How well do first-principles methods describe PrZnSbO (P4/nmm)?

Lattice constant c: calculated: LDA 9.289 Å; PBEsol 9.454 Å | measured: 9.451 Å (powder, 293 K, X-ray diffraction); 9.467 Å (293 K, Guinier powder X-ray diffraction)
Lattice constant a: calculated: PBEsol 4.08 Å; LDA 4.05 Å | measured: 4.188 Å (293 K, Guinier powder X-ray diffraction); 4.176 Å (powder, 293 K, X-ray diffraction)